Computed values

PET-OMat-S (machine-learned potential) predicts that TaRuRhTi [P4mm] has a lowest optical-branch frequency at the BZ center (negative for an imaginary mode) of 93.24 1/cm.

PET-OMAD-S (machine-learned potential) predicts that cubic CoSe2 [Pa-3] has a longitudinal wave velocity of the polycrystalline aggregate of 5.361 km/s, a transverse wave speed c_T in a polycrystalline solid of 3.085 km/s and a Debye temperature derived from elastic moduli of 407.9 K. Experiment gives CoSe2 (Pa-3) a Debye temperature of 345 K (calorimetric, low-temperature specific heat).

mBJ gives LiBeP [P4/nmm] a calculated E_g of 1.8 eV.

DFT-PBEsol gives TaVC [P3m1] an electrical resistivity at 300 K of 25 μΩ·cm.